Neutral F at an interstitial site (Fᵢ) in magnesium telluride (MgTe) (R3̄m) (calculated in a cell of 28 atoms) was studied in HSE06+D3(BJ) (remark: doubtful: the moment doesn't fit the electron count, so bands are partly filled on this k-mesh), where its calculated widest gap near the Fermi level equals 2.719 eV, its calculated gap between filled and empty levels equals 0.000 eV, its net spin moment of the cell equals 0.750 μB and its largest spin moment on one atom equals 0.105 μB. In the lab, undoped MgTe (F-43m) shows a band gap of 3.6 eV.

Within GGA-PBEsol, Zr4Ag3 (I4/mmm) is found to have a density of states within about 0.2 eV of the Fermi level of 0.575 states/eV per atom, a shear modulus (Hill average) of 45.30 GPa, a Young's modulus (Hill average) of 120.5 GPa, an elastic constant C11 of 165.1 GPa, an elastic constant C12 of 85.99 GPa and an elastic constant C13 of 106.3 GPa.

Within r²SCAN, the (110) surface of chalcopyrite ZnSiSb₂ (d_slab = 12.8 Å) is found to have an electron affinity of 4.5 eV.

Al4Ti3C6 (R-3m) was studied in r²SCAN, where its density of states within about 0.4 eV of the Fermi level equals 0.154 states/eV per atom.

A neutral Ni vacancy (site 2 of 4) in Ir3Ni7 (C2/m) (30-atom cell) was studied in r²SCAN, where its density of states within about 0.4 eV of the Fermi level equals 1.593 states/eV per atom.

A K-for-Sr substitution (KSr) in tetragonal strontium titanate (I4/mcm) (1-in-8 replacement) was studied in r²SCAN (remark: doubtful: the moment doesn't fit the electron count, so bands are partly filled on this k-mesh), where its net spin moment of the cell equals 0.572 μB and its largest spin moment on one atom equals 0.036 μB.

The (112̄0) surface of NaIBr₂ (P6₃/mmc) (d_slab = 11.5 Å) was studied in GGA-PBEsol, where its calculated smallest direct gap equals 1.341 eV.

Ca2Co2BC (Imma) was studied in OFR2 (remark: doubtful: it includes the strain energy of another functional's geometry), where its energy of mixing from CaCoC and CaCoB in the P4/nmm structure equals 4.789 meV/atom.

A neutral Fe vacancy in FeRhNi6 (P4/mmm) (32-atom cell, from the pure elements) was studied in r²SCAN, where its formation energy equals 1.9 eV.

A neutral K-site vacancy (VK) (3-fold site) in K₇NbAs₄ (potassium niobium arsenide) (Pmn2₁) (calculated in a cell of 24 atoms) was studied in GGA-PBEsol, where its calculated widest gap near the Fermi level equals 1.247 eV and its calculated gap between filled and empty levels equals 0.000 eV. Experiment gives undoped K7NbAs4 (Pmn21) a band gap of 1.8 eV.

Within LDA, Sc₂InN₃ (scandium indium nitride) (Pmmn) (remark: doubtful: it includes the strain energy of another functional's geometry) is found to have a formation energy of -1.6 eV per atom.

The (101̄1) surface of Sr-Ca-Zn compound Sr₂Ca₂Zn₃ (R3̄m) (d_slab = 8.9 Å) was studied in optPBE-vdW, where its density of states within about 0.2 eV of the Fermi level equals 0.805 states/eV per atom.

The (110) surface of ordered Ge₀.₇₅Si₀.₂₅ (P2₁/m) (10.1 Å thick hydrogen-passivated film) was studied in HLE17, where its calculated smallest direct gap equals 1.546 eV.

Within HSE, VW₂Si₆ (vanadium tungsten silicide) (C222) is found to have a calculated band gap of 0.0 eV.

A Bi-for-Se substitution (BiSe) in silver indium selenide (AgInSe₂) (R3̄m) (doped with 12.5% bismuth) was studied in GGA-PBEsol, where its lattice constant a equals 3.970 Å, its lattice constant c equals 19.70 Å, its mean distance from the doped site to its 6 nearest neighbours equals 2.932 Å and its change in volume per atom equals 3.420 %.

A neutral Pb-site vacancy (VPb) in a sheet of PbZnTe₂ (lead zinc telluride) (calculated in a cell of 36 atoms) was studied in optPBE-vdW, where its calculated widest gap near the Fermi level equals 0.879 eV and its calculated gap between filled and empty levels equals 0.000 eV.

Within HSE, an Er-for-Ti substitution (ErTi) in TiGeO₄ (P2/c) (1-in-4 replacement) is found to have a calculated gap between filled and empty levels of 0.273 eV, a net spin moment of the cell of 4 μB and a largest spin moment on one atom of 3.058 μB.

Within MACE-MPA-0 (machine-learned potential), the (101) surface of LaRu₂Sb₂ (lanthanum ruthenium antimonide) (I4/mmm) (d_slab = 12.3 Å) is found to have a surface energy of 1.1 J/m².

Within MACE-MPA-0 (machine-learned potential), ordered Ag₃In₀.₅Al₀.₅ (R3̄) is found to have a shear modulus (Hill average) of 16.10 GPa, a Young's modulus (Hill average) of 44.84 GPa, an elastic constant C11 of 98.66 GPa, an elastic constant C12 of 59.04 GPa, an elastic constant C13 of 51.45 GPa and an elastic constant C33 of 105.3 GPa.

Within MACE-MPA-0 (machine-learned potential), Mg6Cd2Zn4Te9S3 (Pm) is found to have an energy of mixing from Mg3CdZn2S6 and Mg3CdZn2Te6 in the R3m structure of 57.04 meV/atom.

Within LDA, the (010) surface of Ge₃SSeTe (Cm) (d_slab = 4.0 Å) is found to have an electron affinity of 4.2 eV.

Within GGA-PBEsol, the (100) surface of NaLi2CrO4 (I-42m) (12.5 Å film) is found to have a net magnetic moment of 0.1 μB per atom.

The (001) surface of Ta5Ru6Cu (Immm) (13.1 Å film) was studied in r²SCAN, where its mean distance to the nearest neighbour equals 2.615 Å, its distance between the film's outermost nuclei equals 11.29 Å and its shortest distance between two atoms equals 2.512 Å.

Within AM05, a Cl-for-Se substitution (ClSe) (next to 3 Mg and 3 Sc) in MgScSe₂ (magnesium scandium selenide) (P3̄m1) (1-in-18 replacement) (remark: doubtful: it includes the strain energy of another functional's geometry) is found to have a substitution energy of 1.0 eV.

Within PET-OMat-S (machine-learned potential), a neutral Al-on-Ti antisite (AlTi) in Ti-Co-Al compound Ti₂Co₃Al (P4/mmm) (vs. pure elements, 24 atoms/cell) is found to have a formation energy of -0.6 eV.

Within GGA-PBEsol, the (110) surface of La₂NSeF (C2/m) (d_slab = 3.8 Å) (remark: doubtful: the cells may differ in a second way, such as a distortion that only some of them made, so their differences needn't come from the stated change) is found to have a surface energy of 0.9 J/m².

The (100) surface of Sc-Zn compound Sc₂Zn (Pnma) (d_slab = 6.1 Å) was studied in PET-OMAD-S (machine-learned potential), where its surface energy equals 1.5 J/m².

A Cd-for-Ni substitution (CdNi) in ε-FeSi-type nickel monosilicide (1-in-16 replacement) was studied in LDA (remark: doubtful: it includes the strain energy of another functional's geometry), where its substitution energy equals 4.3 eV.

the W-Pt-Ni compound WPt₆Ni (P4/mmm) was studied in GGA-PBEsol, where its lattice constant a equals 3.885 Å and its lattice constant c equals 7.691 Å.

Within r²SCAN, the (100) surface of Cs2AsF5 (I4mm) (16.5 Å film) is found to have a mean distance to the nearest neighbour of 2.194 Å, a distance between the film's outermost nuclei of 15.80 Å and a shortest distance between two atoms of 1.783 Å.

the Sc-V-Ir compound Sc₃VIr₁₂ (Im3̄m) was studied in r²SCAN, where its density of states within about 0.4 eV of the Fermi level equals 0.843 states/eV per atom and its energy of mixing from VIr3 and ScIr3 in the Pm-3m structure equals -5.855 meV/atom.

Within r²SCAN+SOC, a neutral S vacancy in Cs2Lu2Bi2S (I4/mmm) (35-atom cell, from the pure elements) (remark: doubtful: it includes the strain energy of another functional's geometry) is found to have a formation energy of 4.8 eV.